## Ru8MnSr7F48 (P1)
r2SCAN meta-GGA results
calculated band gap E_g: 0.46 eV

## Sn3MgSr3(20-1) surface (C2/m)
r2SCAN meta-GGA results
remark: on (20−1), N next to Sr, H to Sn and Sr
E_a(NH3* dissociation, r2SCAN): 1.06 eV
r2SCAN activation energy for NH3 dissociation from the gas phase: 0.27 eV
DFT-r2SCAN transition-state energy for bond cleavage in NH3: 0.272 eV

## L12 SnPt3(211) surface (Pm-3m)
r2SCAN meta-GGA results
work function Φ: 5.00 eV

## Hg8Cd7RhO16 (C2/m)
HSE06 hybrid DFT results
enthalpy of formation: -0.66 eV atom⁻¹

## Li5Mn6O12 (P1)
r2SCAN+U results
compression modulus: 103 GPa

## Al4GeSb2Te (I-42m)
r2SCAN+rVV10 results
enthalpy of formation: -0.23 eV atom⁻¹

## ordered Mg0.4Cd0.2Zn0.4S (Cm)
r2SCAN meta-GGA results
modulus of rigidity (G): 24 GPa
Young's modulus (Y): 64 GPa

## V5Ge3(110) surface (I4/mcm)
r2SCAN+rVV10 results
work function Φ: 4.81 eV

## AlCo7 (Fm-3m)
r2SCAN meta-GGA results
volume: 11.1 Å³ per atom

## InY3O6 (R-3)
QSGW results
QSGW direct band gap: 7.19 eV
experiment: Y1.5In0.5O3 (alloy, Ia-3): band gap 4.7 eV (film, UV-vis transmission)

## Th5SiSe5 (C2/m)
r2SCAN meta-GGA results
volume: 28.6 Å³ per atom

## CdBa2O3 (C2/c)
r2SCAN meta-GGA results
enthalpy of formation: -2.27 eV atom⁻¹